Simulation summary

We ran MS2 on rhombohedral KCsCl2 (space group #166) (+1% biaxial strain in the (0001) plane, other dimensions held) and found that its ΔE vs. the undeformed cell is 0.271 meV/atom and its half-trace of the in-plane stress tensor (compression negative) is 0.335 GPa. We ran PBE on hexagonal SiSn (space group #186) and found that its E_form is 0.16 eV per atom. When GeSi5N8 (space group I-4) is calculated with LDA, the a-axis lattice constant is 6.455 angstrom, the length of lattice vector c is 6.501 angstrom, the density is 3.986 g/cc and the average nearest-neighbor distance is 1.738 angstrom. We ran PBE on trigonal MoW2 (space group #164) (remark: without LO-TO splitting) and found that its top zone-centre optical mode is 224 cm⁻¹. We ran PBEsol on trigonal Pb5C4Ge (space group #156) (at 2 GPa) and found that its mean atomic volume is 20.2 Å3/atom. When CoTe (space group P63/mmc) is calculated with PBE (remark: doubtful), the D(E) averaged from about 0.2 eV below to about 0.2 eV above EF is 0.876 states/eV per atom and the ⟨vF⟩ is 3.472 10⁵ m/s. We ran PBE on CoAs (space group Pnma) (-1.5% biaxial strain in the (001) plane) and found that its calculated bandgap is 0.00 eV. When unstrained CoAs (Pnma) is measured, the band gap is 0 eV (a metal, no gap). When orthorhombic NbVO4 (space group #65) (-4.5% uniaxial strain along [100]) is calculated with BLYP, the D(E) averaged from about 0.2 eV below to about 0.2 eV above EF is 0.655 states/eV per atom, the spin polarization ratio near the Fermi energy is 85.50 % and the max. atomic spin moment ms is 1.571 μB. When a 2D form of MoS2 (-2% uniaxial strain along a shortest lattice vector) is calculated with HSE06, the conduction band minimum below the vacuum level is 4.05 eV. When orthorhombic ZnCdNiO3 (space group #44) is calculated with PBE, the mean atomic volume is 13.5 Å3/atom. When a 2D form of GaTe (-0.5% biaxial strain in its plane) is calculated with PBE0@PBE, the calculated minimum vertical band gap is 2.748 eV. We ran PBE on TaNb3Bi4 (space group Pmm2) (-2% uniaxial strain along [001]) and found that its mean atomic volume is 23.1 Å3/atom.